Na3AsSe3 (P213): theory against experiment

Lattice constant a. In the lab it is 8.925 Å (single crystal, single-crystal X-ray diffraction). Calculations give 8.807 Å with GGA-PBEsol and 8.997 Å with GGA-PBE.